How well do first-principles methods describe BiAlTeCl4 (I-4)?

Volume: calculated: r2SCAN+rVV10 30.51 Å³/atom; r²SCAN 31.86 Å³/atom | measured: 30.81 Å³/atom (diffraction)